Within GGA-PBE, MgAl₂O₄ in Imma (+1.2% (010) biaxial strain) is found to have a volume of 9.7 Å³ per atom. In the lab, unstrained MgAl2O4 (Fd-3m) shows a volume of 9.87 Å³/atom (diffraction).
RbAsF6 in R-3 was studied in GGA-PBE (remark: doubtful), where its lattice constant c equals 15.56 Å.
Ti4PdNi3Si4 in Pm was studied in r²SCAN+rVV10 (remark: doubtful: it includes the strain energy of another functional's geometry), where its formation energy equals -0.88 eV per atom.
Within GGA-PBEsol, Sc2O3 in P-4m2 is found to have a volume of 12.6 Å³ per atom. When Sc2O3 (Ia-3) is measured, the volume is 11.92 Å³/atom (diffraction).
Within GW (G0W0@PBE), CaZrO₂I₂ in P4mm (at 2 GPa) is found to have a calculated band gap of 2.45 eV.
CsTlCl₃ in Fm3̄m (-2% (001) biaxial strain) was studied in GGA-PBEsol, where its volume equals 32.4 Å³ per atom.
A sheet of BiSbI6 (+0.8% biaxial strain in its plane) was studied in HSE, where its ionization energy equals 6.69 eV.
Within DFT-LDA, Ti2Ga in P63/mmc (at 7.5 GPa) is found to have a lowest optical phonon at the zone centre (negative if imaginary) of 111.3 cm⁻¹.
Within rSCAN, ScCu₄Al₈ in I4/mmm is found to have a density of states within about 0.4 eV of the Fermi level of 0.257 states/eV per atom.
Within r²SCAN, AgAl₂Au in Cmmm is found to have a density of states within about 0.2 eV of the Fermi level of 0.248 states/eV per atom and a mean Fermi velocity of 9.376 10⁵ m/s.
Within MACE-MPA-0 (machine-learned potential), Fe in I4/mmm (uniaxially strained by -1.2% along [001]) is found to have a highest zone-centre vibration of the computed cell of 130.5 cm⁻¹.
PbZnS₂ in P6̄m2 (at 1.5 GPa) was studied in rev-vdW-DF2, where its change in volume equals -7.275 %.
Within r²SCAN, HgPbO3 in R32 (+1% biaxial strain in the (0001) plane) is found to have a strain normal to the (0001) plane of -1.181 %.
WO₃ in P4/nmm (-3% (110) biaxial strain) was studied in GW (G0W0@PBE), where its calculated smallest direct gap equals 1.172 eV. When unstrained WO3 (P21/c) is measured, the smallest direct gap is 3.5 eV (direct optical gap, photoelectrochemical).
Within GGA-PBE, Er₃Y₇FeIn₃ in P6₃/mmc is found to have a volume of 28.1 Å³ per atom.
Sc2InGaO6 in R3 (-2.25% biaxial strain in the (10-10) plane) was studied in MACE-MPA-0 (machine-learned potential), where its energy relative to the unstrained cell equals 9.929 meV/atom and its mean in-plane stress, positive in tension equals -6.015 GPa.